{"compound": "AlTaO₄", "space_group": "Cmc2₁", "system": "at 5 GPa", "method": "DFT (PBEsol)", "volume per atom [Å³/atom]": 11.5, "experimental value": "AlTaO4 (C2/m) at ambient pressure: volume 11.73 Å³/atom (diffraction)"}
{"compound": "Mn2CO", "space_group": "P-6m2", "method": "MS2", "remark": "doubtful: it includes the strain energy of another functional's geometry", "ΔHf [eV atom⁻¹]": -0.65}
{"compound": "ordered ZrS₁.₅Te₀.₅", "space_group": "P3m1", "system": "on the lattice of Sn2S3Te", "method": "optB88-vdW", "remark": "doubtful", "average DOS within approximately ±0.2 eV of the Fermi level [states/eV per atom]": 0.128}
{"compound": "ordered Hf₀.₅Zr₀.₅Se₂", "space_group": "C2/m", "system": "+2.25% shear strain between [010] and [001]", "method": "PBE+D3(BJ)", "E_strain [meV per atom]": 1.780, "shear stress [GPa]": 1.044}
{"compound": "ZnPtO₃", "space_group": "Cmcm", "method": "DFT (r2SCAN)", "volume per atom [Å³/atom]": 10.3}
{"compound": "BiF₃", "space_group": "P6₃/mmc", "method": "PBE+D3(BJ)", "ΔHf [eV atom⁻¹]": -2.45, "experimental value": "BiF3 (phase not stated): formation enthalpy -910.8 kJ/mol (298 K)"}
{"compound": "ordered MgGe₀.₅Si₀.₅N₂", "space_group": "P2₁", "method": "DFT (PBEsol)", "hole eff. mass (directional harmonic avg.) [m_0]": 1.587}
{"compound": "ordered Rb₀.₅Na₀.₅BiO₂", "space_group": "C2", "method": "SevenNet-0+D3(BJ) (machine-learned potential)", "remark": "doubtful: it relaxed to a cell whose proportions differ from the given one's by over 8%; without LO-TO splitting", "top zone-centre optical mode [1/cm]": 516}
{"compound": "Ruddlesden–Popper Ba₃Sn₂O₇", "method": "DFT (PBE)", "density [g/cm³]": 6.620, "average distance from each atom to its closest neighbor [Å]": 2.255, "lattice constant a [Å]": 4.198, "c [Å]": 21.67, "average Sn-site bond length (6 nearest neighbors) [Å]": 2.096, "experimental value": "a = 4.129, c = 21.46 Å (powder)"}
{"compound": "PbCdI₄", "space_group": "P3m1", "method": "r²SCAN+rVV10", "bulk modulus B [GPa]": 16}
{"compound": "TiCl₂", "space_group": "P-3m1", "method": "PBE+D3(BJ)", "average DOS within approximately ±0.2 eV of the Fermi level [states/eV per atom]": 0.660, "spin polarisation in the vicinity of the Fermi level [%]": 14.80}
{"compound": "GdPt₃", "space_group": "Pm-3m", "method": "DFT (r2SCAN)", "volume per atom [Å³/atom]": 17.5, "experimental value": "volume 17.12 Å³/atom (diffraction)"}
{"compound": "ordered Hg₀.₅Zn₀.₅Te", "space_group": "P3m1", "system": "on the lattice of CdZnTe2", "method": "DFT (LDA)", "remark": "without LO-TO splitting", "top zone-centre optical mode [1/cm]": 182}
{"compound": "Ag₆AlSb", "space_group": "Pmm2", "method": "r²SCAN+rVV10", "computed energy band gap [eV]": 0.00}
{"compound": "Zn4SeTe3", "space_group": "R3m", "method": "DFT (PBE)", "electron band mass [m_0]": 0.08}
{"compound": "Sr₂HfTaO₆", "space_group": "I4/m", "method": "AM05", "ΔHf [eV atom⁻¹]": -3.22}